According to the RPA on the volume (on r²SCAN's orbitals), Ag2 Ba1 Si1 Te4 in I222 has a V_RPA of 31.89 Å^3/atom.
According to the RPA on the volume (on r²SCAN's orbitals), Al1 O6 Ta1 Ti1 in P42nm has a V_RPA of 10.33 Å^3/atom.
According to the RPA on the volume (on r²SCAN's orbitals), Ag2 Ge1 S4 Sr1 in Ama2 has a V_RPA of 22.02 Å^3/atom.
According to the RPA on the volume (on r²SCAN's orbitals), B6 Ta2 Zr1 in P6/mmm has a V_RPA of 9.41 Å^3/atom.
At the the RPA on the volume (on r²SCAN's orbitals) level, Ag1 Ga1 Te3 Zn1 in Cm shows a V_RPA of 29.72 Å^3/atom.
At the the RPA on the volume (on r²SCAN's orbitals) level, Al1 C3 Th3 in P4/mmm shows a V_RPA of 18.96 Å^3/atom.
At the the RPA on the volume (on r²SCAN's orbitals) level, kieserite (MgSO4·H2O) shows a V_RPA of 9.87 Å^3/atom. Experiment gives MgSO4·H2O (C2/c) a volume of 9.89 Å³/atom (diffraction).
According to the RPA on the volume (on r²SCAN's orbitals), Li1 Mo1 O4 Rb1 in P63 has a V_RPA of 17.80 Å^3/atom.
At the the RPA on the volume (on r²SCAN's orbitals) level, Ag4 Al4 Sc3 in Immm shows a V_RPA of 18.34 Å^3/atom.
According to the RPA on the volume (on r²SCAN's orbitals), cubic K3Sb in Fm-3m has a V_RPA of 36.90 Å^3/atom. Experiment gives K3Sb (Fm-3m) a volume of 38.29 Å³/atom (diffraction).
At the the RPA on the volume (on r²SCAN's orbitals) level, H3 Hf1 Ni1 in Cmcm shows a V_RPA of 7.65 Å^3/atom.
According to the RPA on the volume (on r²SCAN's orbitals), H2 Li1 O4 P1 in Pna21 has a V_RPA of 10.19 Å^3/atom. Experiment gives it a volume of 10.29 Å³/atom (diffraction).